First-principles data

* CsCl-type CsBr (Pm-3m): DFT-PBEsol isotropic Poisson ratio (VRH) 0.250, polycrystalline P-wave velocity 2.488 km/s, polycrystalline transverse sound velocity 1.436 km/s, θ_D from elastic constants 140.8 K [experimental value: Poisson's ratio = 0.263 (CsCl type, single crystal, 286 K, Hill average of single-crystal constants, ultrasonic pulse), longitudinal speed of sound = 2.491 km/s (CsCl type, single crystal, 286 K, Hill average of single-crystal constants, ultrasonic pulse), transverse speed of sound = 1.413 km/s (CsCl type, single crystal, 286 K, Hill average of single-crystal constants, ultrasonic pulse), Debye temperature = 136 K (from elastic constants)]
* PtRh7 (Fm-3m): DFT-PBEsol isotropic Poisson ratio (VRH) 0.262, polycrystalline P-wave velocity 6.112 km/s, polycrystalline transverse sound velocity 3.471 km/s, θ_D from elastic constants 480.3 K
* B3CHf4 (Pm-3m): DFT-PBEsol isotropic Poisson ratio (VRH) 0.250, polycrystalline P-wave velocity 5.430 km/s, polycrystalline transverse sound velocity 3.136 km/s, θ_D from elastic constants 437.8 K
* Cu2TaW (Pm): DFT-PBEsol isotropic Poisson ratio (VRH) 0.394, polycrystalline P-wave velocity 4.406 km/s, polycrystalline transverse sound velocity 1.846 km/s, θ_D from elastic constants 257.9 K
* CsLaSe2O8 (P-3m1): DFT-PBEsol (remark: doubtful: two programs disagree under PBEsol) isotropic Poisson ratio (VRH) 0.297, polycrystalline transverse sound velocity 1.524 km/s, θ_D from elastic constants 182.1 K
* AlOY3 (Pm-3m): DFT-r2SCAN isotropic Poisson ratio (VRH) 0.246, polycrystalline P-wave velocity 5.759 km/s, polycrystalline transverse sound velocity 3.341 km/s, θ_D from elastic constants 400.0 K
* Bi2Pt (Fm-3m): DFT-PBEsol isotropic Poisson ratio (VRH) 0.367, polycrystalline P-wave velocity 3.208 km/s, polycrystalline transverse sound velocity 1.469 km/s, θ_D from elastic constants 166.8 K [experimental value: Bi2Pt (cubic beta phase, Pa-3): Debye temperature = 199 K (single crystal, calorimetric, relaxation calorimetry)]
* Nb3W5 (Im-3m): DFT-PBEsol isotropic Poisson ratio (VRH) 0.315, polycrystalline P-wave velocity 5.234 km/s, polycrystalline transverse sound velocity 2.719 km/s, θ_D from elastic constants 357.6 K
* CuGeLaY (Amm2): DFT-PBEsol isotropic Poisson ratio (VRH) 0.296, polycrystalline P-wave velocity 4.074 km/s, polycrystalline transverse sound velocity 2.192 km/s, θ_D from elastic constants 254.3 K
* Ir3In (Pm-3m): DFT-PBEsol isotropic Poisson ratio (VRH) 0.345, polycrystalline P-wave velocity 4.649 km/s, polycrystalline transverse sound velocity 2.259 km/s, θ_D from elastic constants 304.7 K
* AuCaSrZn (Amm2): DFT-PBEsol isotropic Poisson ratio (VRH) 0.313, polycrystalline P-wave velocity 3.138 km/s, polycrystalline transverse sound velocity 1.636 km/s, θ_D from elastic constants 181.6 K
* Ca2NF (Fd-3m): DFT-PBEsol isotropic Poisson ratio (VRH) 0.237, polycrystalline P-wave velocity 6.667 km/s, polycrystalline transverse sound velocity 3.913 km/s, θ_D from elastic constants 523.1 K
* BeMg3S4 (P-43m): DFT-PBEsol isotropic Poisson ratio (VRH) 0.336, polycrystalline P-wave velocity 6.760 km/s, polycrystalline transverse sound velocity 3.358 km/s, θ_D from elastic constants 412.0 K
* RuTi3 (Immm): DFT-PBEsol isotropic Poisson ratio (VRH) 0.289, polycrystalline P-wave velocity 6.264 km/s, polycrystalline transverse sound velocity 3.411 km/s, θ_D from elastic constants 457.1 K
* diamond-cubic germanium: DFT (LDA) isotropic Poisson ratio (VRH) 0.217, Vickers hardness (empirical model) 7.616 GPa, polycrystalline P-wave velocity 5.065 km/s, polycrystalline transverse sound velocity 3.046 km/s, θ_D from elastic constants 356.9 K [experimental value: Poisson's ratio = 0.27 (diamond, 300 K), Vickers hardness = 780 kgf/mm² (diamond), longitudinal speed of sound = 5400 m/s (low frequency), transverse speed of sound = 3.26 km/s, Debye temperature = 362 K (below 4 K)]
* Cs2K2OIBr (I4mm): DFT-PBEsol (remark: doubtful: two programs disagree under PBEsol) isotropic Poisson ratio (VRH) 0.304
* Co5Al2In (I4/mmm): DFT-PBEsol isotropic Poisson ratio (VRH) 0.334, polycrystalline P-wave velocity 5.790 km/s, polycrystalline transverse sound velocity 2.892 km/s, θ_D from elastic constants 421.5 K
* distrontium germanide (Fm-3m): DFT-PBEsol isotropic Poisson ratio (VRH) 0.253, polycrystalline P-wave velocity 3.760 km/s, polycrystalline transverse sound velocity 2.163 km/s, θ_D from elastic constants 216.3 K
* In2NNi6 (Fm-3m): DFT-PBEsol isotropic Poisson ratio (VRH) 0.353, polycrystalline P-wave velocity 5.254 km/s, polycrystalline transverse sound velocity 2.503 km/s, θ_D from elastic constants 368.8 K
* AgGaTiZn (Pmmm): DFT-PBEsol isotropic Poisson ratio (VRH) 0.337, polycrystalline P-wave velocity 4.755 km/s, polycrystalline transverse sound velocity 2.359 km/s, θ_D from elastic constants 316.8 K
* CuMn3Ni4 (Fmm2): DFT-PBEsol (remark: doubtful) isotropic Poisson ratio (VRH) 0.286, polycrystalline P-wave velocity 5.579 km/s, polycrystalline transverse sound velocity 3.057 km/s, θ_D from elastic constants 456.1 K
* AsBaK (F-43m): PBEsol+D3(BJ) isotropic Poisson ratio (VRH) 0.313, polycrystalline P-wave velocity 3.327 km/s, polycrystalline transverse sound velocity 1.735 km/s, θ_D from elastic constants 174.3 K
* Be4GaIr (F-43m): DFT-PBEsol isotropic Poisson ratio (VRH) 0.206, polycrystalline P-wave velocity 6.563 km/s, polycrystalline transverse sound velocity 3.993 km/s, θ_D from elastic constants 620.8 K
* CsLiO4Se (F-43m): DFT-PBEsol isotropic Poisson ratio (VRH) 0.328, polycrystalline P-wave velocity 3.995 km/s, polycrystalline transverse sound velocity 2.023 km/s, θ_D from elastic constants 251.3 K